Computed values

Within hybrid DFT (HSE06), intermetallic TiNb2Mo4Al (R-3m, No. 166) is found to have a theoretical Eg of 0.00 eV.
A (100)-oriented surface of magnesium cadmium oxide MgCd2O3 (Cmc21, No. 36) (15.8 Å slab) was studied in sX-LDA, where its theoretical Eg equals 2.13 eV.
Within HSE12s, a (100) film of intermetallic Ag4Al3 (~11 Å thick ({211} of the parent cubic lattice)) is found to have a theoretical Eg of 0.00 eV.
A (11-20)-oriented surface of C1 Hf1 Nb1 S1 (P-6m2, No. 187) (5.0 Å slab) was studied in HISS, where its theoretical Eg equals 0.00 eV.
Within hybrid DFT (HSE06), a (010)-oriented surface of nickel tungstate (NiWO4) (P21/c, No. 14) (9.3 Å slab) is found to have a theoretical Eg of 3.26 eV. When bulk NiWO4 (monoclinic wolframite, P2/c) is measured, the band gap is 3.0 eV (powder, 300 K, optical absorption).
A (11-20)-oriented surface of intermetallic CoPt2Cu2 (R3m, No. 160) (5.3 Å slab) was studied in hybrid DFT (HSE06), where its theoretical Eg equals 0.00 eV.
Within hybrid DFT (HSE06), Ag1 Cl5 F1 Fr1 Sn1 (P1, No. 1) (remark: doubtful: two programs disagree under PBEsol) is found to have a theoretical Eg of 3.65 eV.
Within HSEsol, a (10-10)-oriented surface of barium zirconate (BaZrO3) (R-3c, No. 167) (6.8 Å slab) is found to have a theoretical Eg of 5.26 eV. Measurements on bulk BaZrO3 (Pm-3m) find a band gap of 5.02 eV (powder, diffuse reflectance).